First-principles data

The (100) surface of Ti4MoN4 in I4/m (6.6 Å film) was studied in HISS, where its calculated band gap equals 0.00 eV.

CsLiCdSe2 in I-4m2 was studied in HSE06, where its calculated band gap equals 2.63 eV.

Within HSE06, a (100) thin film of MgZn3O4 (about 11 Å thick, with Sn for the outermost Zn) is found to have a calculated band gap of 2.30 eV.

Experimentally, bulk GaSb (zincblende, F-43m) has a band gap of 0.75 eV (300 K). Within HSEsol, the (1 0 0) face of gallium antimonide (GaSb) in I-4m2 (8.2 Å film) is found to have a calculated band gap of 0.00 eV.

W2S3Te in Cm was studied in HSE06+D3(BJ), where its calculated band gap equals 1.31 eV.

An isolated sheet of InSbSSe2 in P3m1 (1 layer) was studied in revTPSS, where its calculated band gap equals 0.85 eV.

As measured, bulk Mg2Ge (Fm-3m) has a band gap of 0.57 eV (optical indirect gap). Within rVV10, the (10-10) face of magnesium germanide (Mg2Ge) in P-62m (12.3 Å film) is found to have a calculated band gap of 0.00 eV.

Within BLYP, the (110) surface of NbRhCuIn in F-43m (8.9 Å film) is found to have a calculated band gap of 0.00 eV.

ZnCdSn2S2Cl4 in C2/m was studied in r²SCAN, where its calculated band gap equals 2.62 eV.

Within HSE06, a (10-10) thin film of Nb2RuAl3 (about 13 Å thick (on the ordered crystal's own axes)) is found to have a calculated band gap of 0.00 eV.

The (100) surface of PbClI in P4/nmm (9.5 Å film) was studied in HISS+SOC, where its calculated band gap equals 2.90 eV.

Fe2Si8As3P5 in P1 was studied in HSE06, where its calculated band gap equals 1.80 eV.

a (10-10)-oriented Sc6AgTe2 surface in P-62m (20.2 Å film) was studied in rMS-RPBEl, where its calculated band gap equals 0.00 eV.

a (1 0 0)-oriented V2Mo5 surface in C2/m (9.6 Å film) was studied in HSE06, where its calculated band gap equals 0.00 eV.

Within r2SCAN+SOC, a (1 0 0)-oriented V5Ir surface in Cmmm (8.5 Å film) is found to have a calculated band gap of 0.00 eV.

a (1 0 1)-oriented Nb5VW4 surface in P4/mmm (9.4 Å film) was studied in HISS, where its calculated band gap equals 0.00 eV.

Within HISS, Co4Pd3Mn2 in C2/m is found to have a calculated band gap of 0.00 eV.

BiNO4 in Aem2 was studied in r2SCAN+D3(BJ)-ATM, where its calculated band gap equals 3.35 eV.

In experiments on bulk In (I4/mmm), the band gap is 0 eV (a metal, no gap). Within HSE06, the (001) surface of In in P4132 (4.0 Å film) is found to have a calculated band gap of 0.00 eV.

Within HSE06, AuInSSe in Cm is found to have a calculated band gap of 0.00 eV.

a (1 0 0)-oriented V5Mo surface in C2/m (11.0 Å film) was studied in HISS, where its calculated band gap equals 0.00 eV.

Within HSE06, a (1 1 0)-oriented Ir3Rh2 surface in I4/mmm (3.8 Å film) is found to have a calculated band gap of 0.00 eV.

Within HSE03, the (100) surface of SrScP in P4/nmm (10.4 Å film) is found to have a calculated band gap of 0.00 eV.

CoNi3GeSi3 in R3 was studied in HISS, where its calculated band gap equals 0.00 eV.